r²SCAN gives Li2AuIn (F-43m) a ρ of 7.96 g/cm^3, a decomposition energy (negative if stable) of -33 meV per atom, a cohesive energy (E_coh) of 2.76 eV per atom and a density of states at the Fermi level of 0.30 per eV per atom.
r²SCAN predicts that hexagonal Cu₂NaP₂Sr (P6̄m2) has an electron-phonon resistivity at 300 K of 15.1 micro-ohm cm.
LDA predicts that Hf2Ni2Bi3 (R3m) has a magnetic moment of 0.00 Bohr magnetons per atom.
r²SCAN predicts that orthorhombic ordered K₀.₇Na₀.₃Cl (Cmmm) has a ρ of 2.01 g/cm^3, a decomposition energy (negative if stable) of 36 meV per atom and a cohesive energy (E_coh) of 3.27 eV per atom. In the lab, K0.7Na0.3Cl (alloy, Fm-3m) shows a density of 2.0117 g/cm³ (directly measured bulk density, includes Schottky defects).
r2SCAN, without spin-orbit coupling, averaged at 300 K predicts that Ca3SbN (P63/mmc) has a direction-averaged hole mass of 0.32 m0.
r2SCAN, from the optical spectrum predicts that BaPdIn2 (Cmcm) has a Drude plasma frequency of 3.88 eV.
r2SCAN+rVV10 gives hexagonal Ge₃NbO₉Rb (P6̄c2) a magnetic moment of 0.00 Bohr magnetons per atom.
HSE06+D3 predicts that orthorhombic ClK₂NO₂ (Pmc2₁) has a theoretical bandgap energy of 4.25 eV.
r2SCAN, from the optical spectrum gives CaBe2Ge2 (P4/nmm) a Drude plasma frequency of 5.35 eV.
r²SCAN predicts that NaIrP (P213) has a volume per atom of 19.9 A^3/atom.
GGA-PBEsol predicts that NbSiAs (P4/nmm) has a ρ of 6.84 g/cm^3 and a density of states at the Fermi level of 0.19 per eV per atom.
r²SCAN gives rhombohedral Na₄Nb₃O₁₂Sb (R3c) a minimum principal piezoelectric strain coefficient for a field along the polar axis of -2.4 pC/N, a max. thickness-shear k² of 13.3 %, a highest e31,f of a substrate-clamped film of 2.19 C m⁻² and a maximum energy harvesting figure of merit e31,f²/ε of 11.8 GPa.
r²SCAN predicts that tetragonal Al₅NiSc (P4/mmm) has a theoretical bandgap energy of 0.00 eV.
r²SCAN predicts that Na2BiCuCl6 (R3) has a largest longitudinal piezoelectric stress constant of 0.20 C m⁻², a max. longitudinal piezoelectric d coefficient of 16.5 pC/N, a maximum piezoelectric voltage constant g_33 over all directions of 274.4 mV m/N, a maximum shear-mode piezoelectric charge constant among all cuts of 19.5 pC/N, a hydrostatic piezoelectric coefficient d_h of 5.7 pC/N and a maximum thickness-extensional electromechanical coupling coefficient k_t² of 3.5 %.
r²SCAN gives trigonal ordered Ba₀.₅Sr₀.₅CuSi (P3̄m1) a magnetic moment of 0.00 Bohr magnetons per atom.
GGA-PBEsol predicts that rhombohedral Cu₂Li₃P₂ (R3̄m) has an electron-phonon resistivity at 300 K of 29.1 micro-ohm cm.
GGA-PBE gives L12 Mn₃Pt (Pm3̄m) a maximum on-site magnetic moment of 2.95 μB, a magnetization of 0.33 T, a magnitude of the spin polarisation P at the Fermi energy of 13 % and an energy by which FM order is favored over the best competing order of -262 meV per magnetic atom. In experiments on Mn3Pt (Pm-3m), the ordered moment is 3 μB (cubic, for Mn, 77 K).
r2SCAN+rVV10 gives tetragonal FeLiS₂ (I4̄2d) a CBM effective mass of 2.20 m0.
PBEsol, for the best-conducting or the mean polarisation gives orthorhombic GaLiZn (Imm2) (wavelength: 300, thickness: 10) a lowest plasmon energy for the most conductive or the average polarisation of 12.80 eV.
rev-vdW-DF2 gives mitrofanovite Pt₃Te₄ a ρ of 10.90 g/cm^3, a decomposition energy (negative if stable) of -8 meV per atom and a density of states at the Fermi level of 0.33 per eV per atom.
r²SCAN gives hexagonal As₂Ru₃SiY₃ (P6̄2m) a magnetic moment of 0.00 Bohr magnetons per atom.
HSE06+D3 predicts that orthorhombic Br₅CsPb₂ (Cmmm) has a theoretical bandgap energy of 2.54 eV. When Br5CsPb2 (tetragonal layered, I4/mcm) is measured, the optical gap is 3.4 eV (single crystal, UV-vis absorption).
r²SCAN gives orthorhombic Al₂Mn₃Th (Cmmm) an RMS Fermi velocity v_F,rms of 3.39 10⁵ m/s and a majority-spin plasma frequency squared minus minority-spin plasma frequency squared of -1.4 eV².
r2SCAN with spin-orbit coupling gives rhombohedral CuGaISb (R3m) a r2SCAN spin splitting at the valence band maximum of 1 meV, a r2SCAN Rashba coefficient α_R at the valence band maximum of 0.05 eV Å, a r2SCAN spin splitting at the conduction band minimum of 30 meV, a Rashba coupling strength α_R at the bottom of the conduction band in r2SCAN of 1.55 eV Å and a proportion of conduction band edge spin polarization along one axis, r2SCAN meta-GGA of 50 %.
r²SCAN gives Rb3Nb2V3O14 (P31m) a ρ of 3.68 g/cm^3, a decomposition energy (negative if stable) of 81 meV per atom and a cohesive energy (E_coh) of 5.71 eV per atom.
r²SCAN gives TlAsO4 (I-4) a CBM effective mass of 0.61 m0.
r²SCAN gives rhombohedral N₃TaZr (R3c) a ρ of 8.61 g/cm^3 and a cohesive energy (E_coh) of 7.08 eV per atom.
r2SCAN+rVV10 predicts that orthorhombic AuPRb (Cmce) has a ρ of 6.28 g/cm^3, a decomposition energy (negative if stable) of -29 meV per atom and a cohesive energy (E_coh) of 3.27 eV per atom.
r2SCAN+rVV10 predicts that triclinic F₂₄In₁₁Ta₄ (P1̄) has a magnetic moment of 0.00 Bohr magnetons per atom.
r²SCAN predicts that orthorhombic ordered Ga₀.₅Al₀.₅Cl₂ (Pnna) has a magnetic moment of 0.00 Bohr magnetons per atom.
PBEsol, with the gap widened to HSE06's gives CuBSeS (Cc) (carriers: holes) an ε_∞ (scissor-corrected to the HSE06 gap) of 7.9 and a static dielectric constant with the band gap corrected to the HSE06 value of 9.0.
HSE gives Y(SeO3)F (P21/m) a magnetic moment of 0.00 Bohr magnetons per atom.